Ag2 Cl6 Na1 Sc1 in R3, at 1.5 GPa | r2SCAN (remark: doubtful: two programs disagree under PBEsol) | direction-averaged hole mass mh (harmonic mean) 3.157 m₀
Cu1 V1 Zn2 in P4/mmm | PBEsol (remark: not the ground state) | polycrystalline P-wave velocity 5.204 km s⁻¹ | S-wave velocity of the polycrystalline material 2.795 km s⁻¹ | Debye temperature derived from elastic moduli 395.0 K
magnesium metasilicate post-perovskite | TASK | reflectance at 589 nm 6.107 % | refractive index at 589 nm 1.657 | extinction coefficient k at 589 nm 0.000 | refractive index at 193 nm 1.764 | extinction coefficient k at 193 nm 0.000 [measured: MgSiO3 (enstatite): refractive index = 1.66 (at 589 nm, single listed value)]
Cu4FeAl5 in P4/mmm | MACE-MPA-0 (machine-learned potential) | lowest ω_opt(Γ) (< 0 if imaginary) 66.83 cm⁻¹
alpha-quartz germanium dioxide, uniaxial strain ε = -2% along [0001] | r2SCAN (remark: doubtful) | direction-averaged hole mass mh (harmonic mean) 4.195 m₀
CaSnC2O6 in R-3, +3% biaxial strain in the (0001) plane | HSE06 | V/N 13.5 Å3/atom
Np1 Sn3 in P4/mmm | PBEsol+SOC | density of states within about 0.4 eV of the Fermi energy 1.463 states/eV per atom | maximum site-projected spin moment 3.211 Bohr magnetons | maximum absolute site-resolved orbital moment m_orb 2.867 Bohr magnetons [measured: Np1 Sn3 (AuCu3 type, Pm-3m): ordered moment = 0.29 μB (for Np, from Mössbauer effect, not neutrons)]
ZnTiF6 (zinc hexafluorotitanate) in Fm-3m, at 12 GPa | evGW0@r²SCAN | calculated Eg 10.14 eV
Mo5 N3 V1 in P3m1 | r²SCAN+SOC | E_form -0.40 eV per atom
La2MnZnAs2S2 in P-4m2, -0.5% biaxial strain in the (100) plane | HSE06 | maximum site-projected spin moment 4.231 Bohr magnetons
Br6 Fe1 Na1 Rb2 in Fm-3m | mBEEF (remark: not the ground state) | V/N 32.2 Å3/atom
Al1 In4 P4 Sb1 in Imm2, at 1 GPa | CHGNet 0.3.0 (machine-learned potential) | V/N 26.0 Å3/atom
Cr1 Mo2 N1 Rh1 in P4/mmm | LDA (remark: doubtful: it includes the strain energy of another functional's geometry) | E_form -0.43 eV per atom
Au2 Ga1 Mg2 in Immm | HSE06 | calculated Eg 0.00 eV
C7H4Cl2O in P21 | HSE06+D3 | V/N 12.9 Å3/atom [measured: volume = 12.56 Å³/atom (120 K, diffraction)]
Mg2 N4 Si1 Sn1 in I-4, uniaxial strain ε = +1% along [001] | HSE06@PBE | calculated Eg 3.38 eV
Fe3 La1 O9 Sr2 in P-3m1 | TM | density of states within about 0.4 eV of the Fermi energy 0.328 states/eV per atom | spin polarization ratio near the Fermi energy -45.20 % | maximum site-projected spin moment 2.896 Bohr magnetons [measured: Fe3 La1 O9 Sr2 (P-3c1): ordered moment = 3.28 μB (for Fe, 5 K, neutron powder diffraction)]
Cs2 F5 Na1 Nb1 O1 in I4mm, under uniaxial strain of +1% in the [110] direction, other dimensions fixed | TM | density of states within about 0.2 eV of the Fermi energy 0.545 states/eV per atom
ZrGa6 in Fm-3m | MS2 | density of states within about 0.2 eV of the Fermi energy 0.453 states/eV per atom
FeNi2Co2Pt4 in Cm | BEEF-vdW | density of states within about 0.2 eV of the Fermi energy 1.000 states/eV per atom | spin polarization ratio near the Fermi energy -56.72 % | maximum site-projected spin moment 2.944 Bohr magnetons
C4H4Cl2 in P-1 | sX-LDA | calculated Eg 3.24 eV
Co7 Zr1 in P-6m2 | BLYP (remark: doubtful: it includes the strain energy of another functional's geometry) | E_form 0.04 eV per atom
Ga2 Mn2 Si1 in P-3m1 | PET-OMat-S (machine-learned potential) | Hill-averaged shear modulus GH 50.31 GPa | Hill Young's modulus EH 130.3 GPa | C11 165.7 GPa | C12 93.09 GPa | C13 50.43 GPa | C33 235.7 GPa
1T-Sc2CCl2 in P-3m1 | HSE06+D3(BJ) | V/N 17.4 Å3/atom
Bi4 S2 Se1 in R-3m | mBEEF (remark: doubtful: it includes the strain energy of another functional's geometry) | E_form -0.17 eV per atom
KBaHgBi in F-43m | WC | V/N 35.6 Å3/atom
zincblende magnesium telluride | PBEsol | strong-absorption edge at α = 10 × 10⁴ cm⁻¹ 3.429 eV | reflectance at 589 nm 21.64 % | refractive index at 589 nm 2.740 | extinction coefficient k at 589 nm 0.000 | refractive index at 193 nm 1.393 | extinction coefficient k at 193 nm 2.486
Pb3MgS4 in P4/mmm, +3% biaxial strain in the (001) plane, other dimensions held | r2SCAN | calculated Eg (direct) 0.807 eV
Ag3 Nb1 in Fm-3m | r2SCAN | E_form 0.39 eV per atom
C3 Si1 W8 in R-3m | PBEsol | reflectance at 589 nm 51.02 % | refractive index at 193 nm 1.758
Co1 Ni4 Pd1 in C2/m | PBEsol | polycrystalline P-wave velocity 6.028 km s⁻¹ | S-wave velocity of the polycrystalline material 3.201 km s⁻¹ | Debye temperature derived from elastic moduli 476.2 K
YSc3Pd8Cu4 in Immm, +1.5% uniaxial strain along [001] | PET-OMat-S (machine-learned potential) | V/N 16.0 Å3/atom